Formula & Space group & System & experiment & Theory & Remark & Result \\
\hline
WIrO$_{4}$ & Cmmm & under uniaxial strain of -0.8% in the [010] direction & - & LDA & - & a-axis length 6.471 Å; cell parameter along the b axis 6.575 Å; lattice constant c 3.011 Å; ρ 11.41 g/cm3; mean nearest-neighbour (NN) spacing 1.949 Å; shortest bond length from Ir to its first coordination sphere 1.976 Å \\
YSc$_{2}$In$_{3}$N$_{6}$ & C2/m & under uniaxial strain of +0.8% in the [010] direction & - & PBEsol & - & a-axis length 10.35 Å; cell parameter along the b axis 4.670 Å; lattice constant c 6.536 Å; ρ 6.744 g/cm3; mean nearest-neighbour (NN) spacing 2.256 Å; shortest bond length from Y to its first coordination sphere 2.335 Å \\
BaCdAs$_{2}$O$_{7}$ & P$\bar{1}$ & - & a = 5.811, b = 7.295, c = 7.72 Å (single crystal, single-crystal X-ray diffraction, on the paper's own axes) & PBEsol & - & a-axis length 5.822 Å; cell parameter along the b axis 7.325 Å; lattice constant c 7.725 Å; ρ 5.292 g/cm3; mean nearest-neighbour (NN) spacing 1.841 Å; shortest bond length from As to its first coordination sphere 1.688 Å \\
MoSTe & - & sheet & - & PBE & - & a-axis length 3.370 Å; mean nearest-neighbour (NN) spacing 2.535 Å; vertical height h between the lowest and highest atoms 3.384 Å; shortest bond length from Mo to its first coordination sphere 2.438 Å; d$_{max}$ from Mo to its first coordination shell 2.730 Å \\
NaW$_{2}$O$_{4}$ & Fd$\bar{3}$m & under an applied pressure of 3 GPa & - & PBEsol & - & a-axis length 8.662 Å; ρ 9.294 g/cm3; mean nearest-neighbour (NN) spacing 2.041 Å; mean distance d$_{avg}$ of the 4 nearest atoms from the Na site 2.025 Å \\
orthorhombic ZnSiN2 & Pna21 & - & a = 5.246, b = 6.28, c = 5.022 Å (powder XRD, on the paper's own axes) & r²SCAN & - & a-axis length 5.237 Å; cell parameter along the b axis 6.257 Å; lattice constant c 5.025 Å; ρ 4.900 g/cm3; mean nearest-neighbour (NN) spacing 1.813 Å; shortest bond length from N to its first coordination sphere 1.735 Å \\
Pb$_{2}$TiTaO$_{6}$ & Fm$\bar{3}$m & under an applied pressure of 4 GPa & - & r²SCAN & - & a-axis length 7.956 Å; ρ 9.748 g/cm3; mean nearest-neighbour (NN) spacing 2.151 Å; mean distance d$_{avg}$ of the 6 nearest atoms from the Ta site 1.994 Å \\
ilmenite sodium bismuthate & - & under an applied pressure of 6 GPa & NaBiO3 (R-3) at ambient pressure: a = 5.567, c = 15.989 Å (neutron powder diffraction), density 6.5 g/cm³ (given as relative density) & PBE & - & a-axis length 5.583 Å; lattice constant c 15.32 Å; ρ 6.742 g/cm3; mean nearest-neighbour (NN) spacing 2.138 Å; shortest bond length from Bi to its first coordination sphere 2.100 Å; d$_{max}$ from Bi to its first coordination shell 2.166 Å \\
W$_{4}$MoN$_{5}$ & Cm & under uniaxial strain of +1% in the [100] direction & - & PBE & - & a-axis length 12.73 Å; cell parameter along the b axis 2.865 Å; lattice constant c 5.735 Å; ρ 14.41 g/cm3; mean nearest-neighbour (NN) spacing 2.177 Å; shortest bond length from W to its first coordination sphere 2.147 Å \\
ZnNi$_{2}$O$_{4}$ & Fd$\bar{3}$m & (111) in-plane biaxial strain of -2% & - & PBEsol & - & a-axis length 8.108 Å; ρ 6.157 g/cm3; mean nearest-neighbour (NN) spacing 1.911 Å; shortest bond length from Zn to its first coordination sphere 1.936 Å; d$_{max}$ from Zn to its first coordination shell 1.955 Å; out-of-plane strain normal to (111) 2.070 % \\
CsRbMnO3 & Cmce & - & - & PBE+U & - & a-axis length 6.093 Å; cell parameter along the b axis 12.24 Å; lattice constant c 14.16 Å \\
V3Ti3Al2C4 & P3m1 & - & - & PBE & - & a-axis length 3.008 Å; lattice constant c 18.15 Å; ρ 4.650 g/cm3; mean nearest-neighbour (NN) spacing 2.184 Å; shortest bond length from Al to its first coordination sphere 2.758 Å; d$_{max}$ from Al to its first coordination shell 3.008 Å \\
CoPt3Al6 & P3m1 & +1.6% biaxial strain in the (0001) plane & - & PBEsol & - & a-axis length 4.206 Å; lattice constant c 10.16 Å; ρ 8.601 g/cm3; mean nearest-neighbour (NN) spacing 2.479 Å; shortest bond length from Co to its first coordination sphere 2.389 Å; d$_{max}$ from Co to its first coordination shell 2.869 Å \\
Rb$_{2}$MnHgF$_{6}$ & I4/mmm & - & - & PBE+U & - & a-axis length 6.313 Å; lattice constant c 8.912 Å \\
In$_{2}$GaAlSb$_{4}$ & Cm & - & - & PBEsol & - & a-axis length 14.87 Å; cell parameter along the b axis 4.482 Å; lattice constant c 7.743 Å; ρ 5.316 g/cm3; mean nearest-neighbour (NN) spacing 2.699 Å; angle between the a and c axes of the conventional cell 100.1 deg \\
praseodymium oxychloride & P4/nmm & - & a = 4.051, c = 6.81 Å (PbFCl type) & LDA & - & a-axis length 3.917 Å; lattice constant c 6.682 Å; ρ 6.231 g/cm3; mean nearest-neighbour (NN) spacing 2.535 Å; shortest bond length from O to its first coordination sphere 2.292 Å; d$_{max}$ from O to its first coordination shell 2.292 Å \\
TaReSi & Ima2 & (100) in-plane biaxial strain of +0.5% & TaReSi (orthorhombic TiFeSi-type, Ima2): a = 7.002, b = 11.614, c = 6.605 Å (diffraction, on the paper's own axes) & r²SCAN & - & a-axis length 6.946 Å; cell parameter along the b axis 11.57 Å; lattice constant c 6.707 Å; ρ 14.61 g/cm3; mean nearest-neighbour (NN) spacing 2.529 Å; shortest bond length from Re to its first coordination sphere 2.419 Å \\
Ni2NCl & P-4m2 & - & - & PBEsol & - & a-axis length 2.924 Å; lattice constant c 5.813 Å; ρ 5.574 g/cm3; mean nearest-neighbour (NN) spacing 1.959 Å \\
Zr$_{6}$NiTe$_{2}$ & P$\bar{6}$2m & (0001) in-plane biaxial strain of +3.6% & - & PBEsol & - & a-axis length 7.920 Å; lattice constant c 3.546 Å; ρ 7.423 g/cm3; mean nearest-neighbour (NN) spacing 2.817 Å; shortest bond length from Zr to its first coordination sphere 2.601 Å; d$_{max}$ from Zr to its first coordination shell 3.322 Å \\
Mo$_{4}$S$_{5}$Se$_{3}$ & Pm & (001) in-plane biaxial strain of +1.6% & - & PBE+D3(BJ) & - & a-axis length 5.617 Å; cell parameter along the b axis 3.248 Å; lattice constant c 12.29 Å; ρ 5.786 g/cm3; mean nearest-neighbour (NN) spacing 2.438 Å; shortest bond length from Se to its first coordination sphere 2.529 Å \\
Ga$_{4}$TeSe$_{3}$ & P3m1 & under uniaxial strain of -0.75% in the [1$\bar{1}$00] direction & - & PBE+D3(BJ) & - & a-axis length 3.840 Å; lattice constant c 16.07 Å; ρ 5.182 g/cm3; mean nearest-neighbour (NN) spacing 2.489 Å; shortest bond length from Se to its first coordination sphere 2.498 Å; d$_{max}$ from Se to its first coordination shell 2.506 Å \\
HZO & P2$_{1}$ & (001) in-plane biaxial strain of -1.2% & - & PBEsol & - & a-axis length 5.042 Å; cell parameter along the b axis 5.125 Å; lattice constant c 5.326 Å; ρ 8.159 g/cm3; mean nearest-neighbour (NN) spacing 2.058 Å; shortest bond length from O to its first coordination sphere 2.015 Å \\
Fe$_{4}$Co$_{3}$Pt & Cmmm & under uniaxial strain of -1% in the [010] direction & - & PBEsol & - & a-axis length 6.447 Å; cell parameter along the b axis 7.619 Å; lattice constant c 3.787 Å; ρ 10.63 g/cm3; mean nearest-neighbour (NN) spacing 2.442 Å; shortest bond length from Fe to its first coordination sphere 2.394 Å \\
TiSi2C3 & P3m1 & - & - & PBEsol & - & a-axis length 2.814 Å; lattice constant c 9.352 Å; ρ 3.627 g/cm3; mean nearest-neighbour (NN) spacing 1.844 Å; shortest bond length from C to its first coordination sphere 1.550 Å; d$_{max}$ from C to its first coordination shell 1.696 Å \\
Pb$_{2}$Si$_{3}$C$_{3}$Sn$_{2}$ & R3m & - & - & rev-vdW-DF2 & - & a-axis length 3.250 Å; lattice constant c 62.64 Å; ρ 6.712 g/cm3; mean nearest-neighbour (NN) spacing 2.154 Å \\
InGa$_{2}$AlO$_{6}$ & R3 & under uniaxial strain of +1% in the [0001] direction & - & PBE & - & a-axis length 5.108 Å; lattice constant c 13.88 Å; ρ 5.990 g/cm3; mean nearest-neighbour (NN) spacing 1.951 Å; shortest bond length from O to its first coordination sphere 1.892 Å; d$_{max}$ from O to its first coordination shell 2.151 Å \\
ZrPd2NiGe4 & Pm & - & - & PBEsol & doubtful & a-axis length 5.479 Å \\
HfNi12Al3 & P4/mmm & - & - & PBE & - & a-axis length 3.617 Å; lattice constant c 14.23 Å \\
TaMoSe$_{4}$ & P2/m & - & - & rev-vdW-DF2 & - & a-axis length 5.865 Å; cell parameter along the b axis 3.396 Å; lattice constant c 6.341 Å; ρ 7.795 g/cm3; mean nearest-neighbour (NN) spacing 2.574 Å; angle between the a and c axes of the conventional cell 90.25 deg \\
orthorhombic zinc germanium nitride & - & (010) in-plane biaxial strain of +2.4% & ZnGeN2 (ordered orthorhombic, wurtzite-derived, Pna21): a = 6.44, b = 5.467, c = 5.191 Å (Pna21 setting, x-ray diffraction, on the paper's own axes) & PBE & - & a-axis length 5.643 Å; cell parameter along the b axis 6.404 Å; lattice constant c 5.375 Å; ρ 5.677 g/cm3; mean nearest-neighbour (NN) spacing 1.933 Å; shortest bond length from N to its first coordination sphere 1.885 Å \\
CaBi$_{2}$SnO$_{6}$ & R$\bar{3}$ & (0001) in-plane biaxial strain of +0.75% & - & PBE & - & a-axis length 6.145 Å; lattice constant c 14.46 Å; ρ 7.087 g/cm3; mean nearest-neighbour (NN) spacing 2.176 Å; shortest bond length from O to its first coordination sphere 2.107 Å; d$_{max}$ from O to its first coordination shell 2.523 Å \\
TiMoSe$_{2}$Te$_{2}$ & Pm & under an applied pressure of 1 GPa & - & PBE+D3(BJ) & - & a-axis length 5.957 Å; cell parameter along the b axis 3.438 Å; lattice constant c 13.00 Å; ρ 7.025 g/cm3; mean nearest-neighbour (NN) spacing 2.592 Å; shortest bond length from Te to its first coordination sphere 2.722 Å \\